| Formula | Symmetry | System | Theory | Remark | Result | lab value |
|---|---|---|---|---|---|---|
| ZrIrBi | F-43m | - | r2SCAN+rVV10 | - | net magnetic moment μ 0.00 Bohr magnetons per atom | - |
| Cs₆Sn₄₃H₆ | #155 | - | DFT (r2SCAN) | - | volume 33.9 A^3/atom | - |
| ordered CuMg₂.₅Cd₁.₅I₉ | #150 | - | hybrid DFT (HSE06) | - | computed smallest direct band-gap energy Eg,dir 3.32 eV | - |
| Ti₄GeB₄N | #187 | (0001) facet | DFT (r2SCAN) | - | surface energy 2.72 J m-2 | - |
| HgIn₂SnP₄ | #82 | - | hybrid DFT (HSE06) | - | net magnetic moment μ 0.00 Bohr magnetons per atom | - |
| ReB2-type RuB₂ | - | (202̄1) facet | DFT (r2SCAN) | - | surface energy 2.44 J m-2 | - |
| BaZrPo3 | Pnma | - | r2SCAN+rVV10 | - | D_calc 7.92 g/cm³; E_hull (compound itself excluded from the hull) 30 meV/atom; cohesive energy 4.27 eV/atom | - |
| Rb₃Te | #62 | (010) facet | DFT (r2SCAN) | - | electron work function 2.08 eV | - |
| OsBeGe | P3112 | - | MPB, on r2SCAN with the gap of HSE06 | - | minimum center-to-center spacing of two waveguides at a wavelength of 1550 nm 701 nm | - |
| diamond-cubic Ge | - | (110) facet | DFT (r2SCAN) | - | surface energy 1.21 J m-2 | Ge (Fd-3m): surface energy = 1.06 J/m² ({111} implied) |
| LiSrBi | #62 | - | DFT (r2SCAN) | - | K0 32 GPa | - |
| NiGa₂ | #225 | - | DFT-PBEsol | - | D_calc 7.44 g/cm³; E_hull (compound itself excluded from the hull) 53 meV/atom; DOS at EF 0.41 per eV per atom | - |
| Ba₃Bi₄O₁₂ | #204 | (211) facet | DFT-PBEsol | - | surface energy 0.82 J m-2 | - |
| Sb(BO₃)(TeO₃) | #143 | - | DD-RSH-CAM with spin-orbit coupling | - | computed bandgap energy 5.34 eV | - |
| NaBO2 | R-3m | - | HSE06, on the structure from r2SCAN, of the electrons alone, at long wavelengths | - | birefringence Δn calculated with HSE06 0.133; HSE06 refractive index 1.441 | NaBO2 (R-3c): refractive index = 1.57 (at 589 nm, middle principal value) |
| CaGeO3 | I41/a | - | DFT (r2SCAN) | - | shear modulus μ 67 GPa; Young's modulus E 172 GPa | CaGeO3 (perovskite, Pnma): shear modulus = 109 GPa (isotropic aggregate) |
| Li₄MoO₅ | #2 | - | r2SCAN+U, at 300 K with vibrations | - | r2SCAN+U volume at 300 K including vibrational effects 9.07 A^3/atom | volume = 8.91 Å³/atom (diffraction) |
| ordered ScSe₀.₇₅S₀.₂₅ | #164 | (011̄1) facet | DFT (r2SCAN) | - | surface energy 0.93 J m-2 | - |
| CdSi₇P₂ | #119 | - | r2SCAN+rVV10 | - | volume 20.6 A^3/atom | - |
| Cs₂Tl₂PdSn₂Te₉ | #69 | - | r2SCAN+rVV10 | - | K0 23 GPa | - |
| TaO | #221 | - | DFT-PBEsol | - | K0 284 GPa | - |
| V₃W | #223 | - | DFT (r2SCAN) | - | D_calc 9.85 g/cm³; E_hull (compound itself excluded from the hull) 112 meV/atom; cohesive energy 5.43 eV/atom; DOS at EF 1.36 per eV per atom | - |
| (NOF₂)(BF₄) | #5 | - | hybrid DFT (HSE06) | - | computed bandgap energy 4.00 eV | - |
| KSbS₂ | #15 | (203) facet | r2SCAN+rVV10 | - | surface energy 0.29 J m-2 | - |
| CuPt-type In₀.₅Ga₀.₅P | - | - | Boltzmann equation in r2SCAN | - | r2SCAN BTE coherent share of κ_lat at 300 K 0.00 %; ratio of κL in the most conductive direction to that in the least conductive at 300 K (Boltzmann transport, r²SCAN) 1.08; r2SCAN BTE phonon thermal conductivity κph in the direction of poorest heat conduction at 300 K 42.45 W/mK; average frequency-normalised phonon linewidth at 300 K (Boltzmann transport, r2SCAN) 0.50 %; r²SCAN-calculated mean κph at 300 K 44.6 W/mK | - |
| MgBeTeS | #160 | - | r2SCAN+rVV10 | - | formation energy -1.05 eV/atom | - |
| ZnGaSnAs3 | P21 | - | r2SCAN+rVV10 | - | net magnetic moment μ 0.00 Bohr magnetons per atom | - |
| Rb₂WO₃(TeO₃) | #215 | - | DFT (r2SCAN) | - | D_calc 5.88 g/cm³; E_hull (compound itself excluded from the hull) 38 meV/atom; cohesive energy 4.82 eV/atom | - |
| La₃PdGa₃Si₂ | #189 | - | DFT (r2SCAN) | - | D_calc 6.32 g/cm³; E_hull (compound itself excluded from the hull) 52 meV/atom; cohesive energy 4.60 eV/atom; DOS at EF 0.60 per eV per atom | - |
| La8As2O8Se | C2/m | - | r2SCAN+rVV10 | - | net magnetic moment μ 0.00 Bohr magnetons per atom | - |
| Li₁₈ZnNi₃Mn₄(CO₃)₈F₁₈ | #2 | - | DFT (r2SCAN) | the magnetic order is undecided | net magnetic moment μ 0.18 Bohr magnetons per atom | - |
| BiAsO2S | P21/c | (010) surface | r2SCAN+D4 | - | VBM depth below vacuum 5.67 eV | - |